DFT results

Fe1 Ni2 O6 Re1 (R3) | r2SCAN | highest spin moment of any atom: 3.980 μ_B
HfSi4C5 (I-4m2) | PET-MAD-S 1.6+D3(BJ) (machine-learned potential) (remark: doubtful: the cell is unstable against strain in DFT) | C44: 33.43 GPa | Voigt-Reuss-Hill Poisson ratio ν_VRH: 0.336 | polycrystalline longitudinal sound velocity: 7.576 km s⁻¹ | polycrystalline shear wave velocity: 3.764 km s⁻¹ | elastic Debye temperature θD: 561.4 K
hexagonal YAlO3 (P63/mmc), -2.4% uniaxial strain along [1-100], other dimensions held | HSE06@PBE | calculated band-gap energy: 5.6 eV
Mo1 Nb1 (Pm-3m) | PBEsol | near-Fermi-level density of states (DOS, window half-width ≈ 0.2 eV): 0.561 states/eV per atom | mean Fermi velocity ⟨vF⟩: 8.687 10⁵ m/s | Hill-averaged shear modulus GH: 87.97 GPa | isotropic Young's modulus in the Voigt–Reuss–Hill (VRH) scheme: 234.4 GPa | energy per atom referenced to the R-3m structure: -397.8 meV atom⁻¹ | Voigt-Reuss-Hill Poisson ratio ν_VRH: 0.332
Al1 Hf4 N3 (P63/mmc) | PET-MAD-S 1.6 (machine-learned potential) | heat of formation: -1.5 eV atom⁻¹
B1 C1 Mo2 (R-3m) | r2SCAN | heat of formation: -0.1 eV atom⁻¹
SnO2 (P3221) | PBEsol | calculated band-gap energy: 1.8 eV [observed: SnO2 (P42/mnm): band gap 3.6 eV (0 K)]
Al2 Cu1 Ta1 (I4/mmm) | PBE+SOC | near-Fermi-level density of states (DOS, window half-width ≈ 0.2 eV): 1.063 states/eV per atom | mean Fermi velocity ⟨vF⟩: 2.652 10⁵ m/s
Tl4Ga4SSe7 (P3m1) | PBE+D3(BJ) | heat of formation: -0.3 eV atom⁻¹
Mn1 O6 Sr2 Ti1 (P4/mmm) | PBEsol (remark: not the ground state) | highest spin moment of any atom: 2.693 μ_B
Ge1 Pd3 Si2 Ti3 (P-62m), -3.6% biaxial strain in the (0001) plane | r2SCAN | εzz (z normal to the (0001) plane): 3.828 %
Co1 O5 Zn4 (P3m1) | r2SCAN | magnetization M: 0.3 Bohr magnetons per atom
Sn2Si3Ge5 (I-4m2) | MACE-MPA-0 (machine-learned potential) | bulk modulus B: 61 GPa
cubic RbGeI3, at 1.5 GPa | PBE | V/N: 40 Å³ per atom [observed: RbGeI3 (Pm-3m) at ambient pressure: volume 43.07 Å³/atom (diffraction)]
Sc2 Se5 Sn2 (Cm) | PBE | hole conductivity effective mass (directional harmonic mean): 0.537 m_0
Al3 As2 Sb1 (Pm) | r2SCAN | V/N: 25 Å³ per atom
2H-SiC (P63mc), started as wurtzite | Vashishta (force field) | bulk modulus B: 236 GPa [observed: SiC (β (cubic), F-43m): bulk modulus 224 GPa]
Bi6 S1 Se4 Te4, two-dimensional crystal | r2SCAN (remark: doubtful) | VBM depth below vacuum: 6.0 eV
CaHfLi2Sn4 (P4/mmm) | PET-OMAD-S (machine-learned potential) | heat of formation: -0.5 eV atom⁻¹
IrO2 (Pa-3), +2% biaxial strain in the (111) plane, other dimensions held | PET-OMat-S (machine-learned potential) (remark: without LO-TO splitting) | highest optical phonon frequency at Γ: 634 cm⁻¹ [observed: unstrained IrO2 (rutile, P42/mnm): highest zone-centre phonon 752 cm⁻¹ (Raman scattering)]
Al1 B1 Ga1 N3 (P3m1) | PET-MAD-S 1.6 (machine-learned potential) | V/N: 9 Å³ per atom
Ca2 Ir2 O5 (Pbam) | r2SCAN | mass per unit volume: 8.632 g/cm^3 | mean NN distance: 2.056 angstrom | unit-cell parameter a: 5.155 angstrom | unit cell dimension b: 10.35 angstrom | cell length c: 3.928 angstrom | average nearest-neighbor distance at the 5-coordinate Ir site: 2.042 angstrom
CdMnS2 (Cm) | PBE (remark: doubtful: it includes the strain energy of another functional's geometry) | heat of formation: -0.6 eV atom⁻¹
Ge3 Si2 Sn1 (P3m1), +0.5% biaxial strain in the (0001) plane | r2SCAN | unit-cell parameter a: 4.073 angstrom | cell length c: 9.955 angstrom | mass per unit volume: 4.561 g/cm^3 | mean NN distance: 2.436 angstrom | d_min(Si–first shell): 2.384 angstrom | largest Si–ligand distance in the first coordination shell: 2.469 angstrom